Q: What does MACE-MPA-0 (machine-learned potential) give for Zr2SrBaO6 (space group No. 25) (+1.2% uniaxial strain along [001])?
A: The volume is 15.2 Å³/atom.

Q: What does DFT (LDA) give for a sheet of CuO (+2.4% uniaxial strain in its plane, at right angles to a shortest lattice vector)?
A: The density of states within about 0.2 eV of the Fermi level is 0.456 states/eV per atom and the uniaxial stress, positive in tension is 1.968 N/m.

Task: estimate the vdW-DF-cx result for ordered Hf0.25Zr0.75O2 (space group No. 38).
Answer: calculated band gap 4.12 eV

Task: estimate the DFT-r2SCAN result for Sc2BaB2O7 (space group No. 155).
Answer: volume 17.8 Å³/atom

Task: estimate the DFT-PBEsol result for Nb2ZrHfN4 (space group No. 25) (-1% biaxial strain in the (001) plane).
Answer: volume 10.8 Å³/atom

Task: estimate the vdW-DF-cx result for Pb5S3Te2 (space group R-3m).
Answer: calculated smallest direct gap 0.520 eV

Q: What does SevenNet-l3i5 (machine-learned potential) give for Ga3As2Sb (space group No. 156) (remark: without LO-TO splitting)?
A: The highest zone-center phonon is 228 cm-1.

Task: estimate the DFT-PBE result for ordered RuGe0.25Si0.75 (space group No. 146).
Answer: calculated band gap 0.19 eV

Task: estimate the DFT (LDA) result for hcp titanium.
Answer: volume 16.2 Å³/atom
Measurements on it find a volume of 17.66 Å³/atom (diffraction).

Q: What does DFT-PBEsol give for ordered Sn0.5Si0.5O2 (space group No. 65) (+1.6% uniaxial strain along [100], other dimensions held)?
A: The calculated smallest direct gap is 1.849 eV.

Task: estimate the vdW-DF result for Zr2PbBaO6 (space group No. 25) (+3% uniaxial strain along [001]) (remark: doubtful).
Answer: hole mass (harmonic mean over directions) 1.727 m_e

Q: What does PET-MAD-S 1.6 (machine-learned potential) give for Mo3Hf3CN5 (space group No. 10)?
A: The shear modulus (Hill average) is 84.17 GPa, the Young's modulus (Hill average) is 227.2 GPa, the Poisson's ratio (Hill average) is 0.349, the longitudinal speed of sound in a polycrystal is 5.645 km/s, the transverse speed of sound in a polycrystal is 2.716 km/s and the elastic Debye temperature is 409.0 K.

Q: What does SevenNet-0 (machine-learned potential) give for CuCaS2 (space group No. 123)?
A: The shear modulus (Hill average) is 15.87 GPa, the Young's modulus (Hill average) is 43.44 GPa, the elastic constant C11 is 139.2 GPa, the elastic constant C12 is 74.47 GPa, the elastic constant C13 is 14.81 GPa and the elastic constant C33 is 67.96 GPa.

Task: estimate the DFT-PBEsol result for CsGaTe2 (space group C2/c) (-3% biaxial strain in the (010) plane).
Answer: volume 37.3 Å³/atom
In experiments on unstrained CsGaTe2 (C2/c), the volume is 38.40 Å³/atom (diffraction).

Task: estimate the HSE06@PBE result for YF3 (space group Pnma) (+1.5% biaxial strain in the (001) plane).
Answer: calculated band gap 9.95 eV

Task: estimate the SevenNet-l3i5 (machine-learned potential) result for PbFeRu2 (space group No. 225).
Answer: longitudinal speed of sound in a polycrystal 4.011 km/s, transverse speed of sound in a polycrystal 1.722 km/s and elastic Debye temperature 232.3 K

Task: estimate the DFT-PBE result for Al5CuNiPt2 (space group No. 156) (at 4.5 GPa).
Answer: volume 16.1 Å³/atom

Q: What does AM05 give for Mn2PtMo (space group No. 216)?
A: The magnetic moment is 1.18 μB/atom.

Q: What does Stillinger-Weber (force field) give for Cd4Hg2SSe5 (space group P3m1) (-0.5% uniaxial strain along [0001])?
A: The energy relative to the unstrained cell is 0.162 meV/atom and the uniaxial stress, positive in tension is -0.392 GPa.

Q: What does DFT-PBEsol give for GaTlSb2 (space group No. 115)?
A: The shear modulus (Hill average) is 19.87 GPa, the Young's modulus (Hill average) is 51.61 GPa, the elastic constant C11 is 72.05 GPa, the elastic constant C12 is 22.89 GPa, the elastic constant C13 is 33.24 GPa and the elastic constant C33 is 61.33 GPa.

Q: What does DFT-PBEsol give for NbPF (space group No. 65)?
A: The formation energy is -1.17 eV/atom.

Q: What does DFT-PBE give for Ni6FeMn (space group No. 225)?
A: The lattice constant a is 7.114 Å, the density is 8.540 g/cm³ and the mean distance to the nearest neighbour is 2.515 Å.

Task: estimate the DFT-PBE result for GeZn2O3 (space group No. 5) (on the lattice of CdZn2O3).
Answer: electron effective mass 1.18 m_e

Task: estimate the DFT-PBEsol result for AlInPAs (space group No. 25) (-4.5% biaxial strain in the (001) plane, other dimensions held).
Answer: calculated smallest direct gap 1.412 eV